Computed values

r2SCAN+rVV10 run on CsGdS2 (space group R-3m), calculated at 600 K finished: phonon thermal conductivity (κph) = 1.7 W/mK, kL (no isotope scattering) = 1.7 W/mK, phonon thermal conductivity κph in grains of size 100 nm = 1.4 W/mK, lattice contribution to the thermal diffusivity = 1.2 mm²/s, CV per unit volume = 1.39 MJ/(m³ K), Cv-weighted anharmonic phonon linewidth as % of frequency = 3.8
r²SCAN run on Cu2Al2SeS3 (space group C2) finished: √⟨u²⟩ per Cartesian component for Cu at 0 K = 0.053 angstrom, √⟨u²⟩ per Cartesian component for Al at 0 K = 0.051 angstrom, √⟨u²⟩ per Cartesian component for Se at 0 K = 0.041 angstrom, √⟨u²⟩ per Cartesian component for S at 0 K = 0.049 angstrom
HSE06 with spin–orbit coupling run on PtSi3As2 (space group P1), holes in the valence band finished: thermoelectric power (TEP) at 900 K with doping of 1e+18 per cubic centimetre = 228 μV/K, thermoelectric power (TEP) at 900 K with doping of 1e+19 per cubic centimetre = 462 μV/K, thermoelectric power (TEP) at 900 K with doping of 1e+20 per cubic centimetre = 280 μV/K, thermoelectric power (TEP) at 900 K with doping of 1e+21 per cubic centimetre = 113 μV/K
r²SCAN run on CoAuS2 (space group P6_3/mmc), calculated at 300 K finished: phonon thermal conductivity (κph) = 35 W/mK, kL (no isotope scattering) = 36 W/mK, phonon thermal conductivity κph in grains of size 100 nm = 17 W/mK, lattice contribution to the thermal diffusivity = 17 mm²/s, CV per unit volume = 2.12 MJ/(m³ K), Cv-weighted anharmonic phonon linewidth as % of frequency = 1.9
r2SCAN with spin–orbit coupling run on TeSe5 (space group C2), negative charge carriers (e⁻) (remark: The undoped crystal's own electrons and holes change the coefficient by 10 μV/K or more up to 10¹⁸ per cm³ at 900 K, and the second set's often at heavier doping and lower temperature too. Those values hang on the gap, and on giving electrons and holes the same relaxation time. r2SCAN usually makes a gap too narrow. HSE06 gives these bands a gap of 1.28 eV) finished: thermoelectric power (TEP) at 600 K with doping of 1e+18 per cubic centimetre = -469 μV/K, thermoelectric power (TEP) at 600 K with doping of 1e+19 per cubic centimetre = -280 μV/K, thermoelectric power (TEP) at 600 K with doping of 1e+20 per cubic centimetre = -143 μV/K, thermoelectric power (TEP) at 600 K with doping of 1e+21 per cubic centimetre = -92 μV/K
HSE06 with spin–orbit coupling run on YGaF6 (space group Fm-3m), holes in the valence band finished: thermoelectric power (TEP) at 600 K with doping of 1e+18 per cubic centimetre = 877 μV/K, thermoelectric power (TEP) at 600 K with doping of 1e+19 per cubic centimetre = 679 μV/K, thermoelectric power (TEP) at 600 K with doping of 1e+20 per cubic centimetre = 481 μV/K, thermoelectric power (TEP) at 600 K with doping of 1e+21 per cubic centimetre = 282 μV/K
r²SCAN run on La3ScS6 (space group Pnnm) finished: maximum phonon wavenumber = 396 1/cm, maximum longitudinal phonon frequency at the Gamma point = 396 1/cm, first moment of the normalized phonon density of states = 184 1/cm, equivalent Debye temperature for the first phonon frequency moment = 353 K, maximum phonon gap width Δω_max = 7 1/cm, E_ZPE = 34.3 meV/atom
r²SCAN run on CsCuC2 (space group P42/mmc) (remark: without LO-TO splitting) finished: highest phonon wavenumber at q = 0 (without LO–TO splitting) = 1982 1/cm [expt.: highest zone-centre phonon 1945 cm⁻¹ (powder, Raman)]
r2SCAN with spin–orbit coupling run on Dy3InC (space group Pm-3m) (remark: The undoped crystal's own electrons and holes change the coefficient by 10 μV/K or more up to 10²⁰ per cm³ at 300 K, up to 10²⁰ at 600 K and up to 10²¹ at 900 K, and the second set's often at heavier doping and lower temperature too. Those values, of which some even have their sign reversed, hang on the overlap, and on giving electrons and holes the same relaxation time. r2SCAN can close a real gap. In the DFT code and without spin-orbit coupling, HSE06 gives these bands no gap) finished: equilibrium electron-hole pair density of the undoped crystal at 300 K = 7e+19 cm⁻³, equilibrium electron-hole pair density of the undoped crystal at 600 K = 1.4e+20 cm⁻³, equilibrium electron-hole pair density of the undoped crystal at 900 K = 2.6e+20 cm⁻³
r²SCAN run on AgScSe2 (space group P2_12_12_1) finished: constant-volume temperature coefficient of the bandgap at 300 K = -0.28 meV/K, constant-volume zero-point band-gap renormalisation = -77 meV, constant-volume vibrational band-gap renormalisation at 300 K = -132 meV
r2SCAN+rVV10 run on MgTe (space group P4_2/mnm), calculated at 300 K finished: a-axis lattice thermal conductivity = 4.0 W/mK, κL,b = 4.0 W/mK, lattice thermal conductivity along the c axis = 5.3 W/mK
HSE06 with spin–orbit coupling run on PbSn3Te4 (space group Cmmm), negative charge carriers (e⁻) finished: thermoelectric power (TEP) at 900 K with doping of 1e+18 per cubic centimetre = 53 μV/K, thermoelectric power (TEP) at 900 K with doping of 1e+19 per cubic centimetre = -20 μV/K, thermoelectric power (TEP) at 900 K with doping of 1e+20 per cubic centimetre = -185 μV/K, thermoelectric power (TEP) at 900 K with doping of 1e+21 per cubic centimetre = -115 μV/K